wurtzite ZnS; DFT-PBEsol; unit cell dimension a: 3.779 Å; unit-cell parameter c: 6.202 Å; mass density: 4.220 g/cm^3; mean nearest-neighbour (NN) spacing: 2.317 Å; vs experiment: a = 3.82, c = 6.238 Å (wurtzite), density = 4.09 g/cm³ (wurtzite 2H, X-ray density)
rutile SnO₂; DFT-PBEsol (remark: without LO-TO splitting); highest-frequency Γ mode without LO–TO splitting: 733 1/cm; vs experiment: highest zone-centre phonon = 781 cm⁻¹ (Raman)
Na2Se (space group Fm-3m), on the lattice of Na2S; mBJ; hole effective mass (harmonic mean over directions): 1.367 m0
tetragonal Mo₃Ta (space group #123); DFT (LDA); theoretical bandgap energy: 0.0 eV
cubic W₃In (space group #225); DFT-PBEsol; DOS near EF (about ±0.4 eV): 0.804 states/eV per atom; modulus of rigidity (Hill average): 48.51 GPa; Young's modulus (Voigt–Reuss–Hill average): 136.7 GPa; highest zone-center phonon frequency of the computed cell: 202.7 1/cm; Poisson's ratio from the Hill-averaged bulk and shear moduli: 0.409
tetragonal Pd₂CaSi₂ (space group #139); DFT-PBEsol; mass density: 6.020 g/cm^3; mean nearest-neighbour (NN) spacing: 2.563 Å; unit cell dimension a: 4.166 Å; unit-cell parameter c: 9.824 Å; average distance from the Pd site to its 4 nearest neighbors: 2.437 Å; vs experiment: a = 4.22, c = 9.77 Å
zinc-blende AlAs (space group F-43m), -0.5% uniaxial strain along [001]; PBE0; theoretical minimum direct energy gap: 3.531 eV; vs experiment: unstrained AlAs (zincblende, F-43m): smallest direct gap = 2.95 eV (300 K)
rock-salt SrO (space group Fm-3m), -3% biaxial strain in the (001) plane; PET-OMat-S (machine-learned potential); atomic volume: 17 Å^3/atom; vs experiment: unstrained SrO (Fm-3m): volume = 14.99 Å³/atom (diffraction)
rock-salt ScSb (space group Fm-3m); LDA (VWN); DOS near EF (about ±0.2 eV): 0.187 states/eV per atom; mean magnitude of the group velocity on the Fermi surface: 6.684 10⁵ m/s; direction-averaged Drude plasma frequency: 3.028 eV; (ρλ)_avg over directions: 37.02 10⁻¹⁶ Ω m²
zinc-blende InP, +1.5% (111) biaxial strain; DFT-PBEsol; bulk modulus K: 60 GPa; vs experiment: unstrained InP (zincblende, F-43m): bulk modulus = 71.1 GPa (single crystal, 300 K, from measured elastic constants, ultrasonic wave velocities)
CdZnS2 (space group P-4m2), +2.4% biaxial strain in the (001) plane, other dimensions held; PET-OMAD-S+D3(BJ) (machine-learned potential); strain energy Es: 10.96 meV per atom; mean in-plane stress (negative in compression): 3.283 GPa
tetragonal AlIr₂W (space group #123); DFT-r2SCAN; atomic volume: 14 Å^3/atom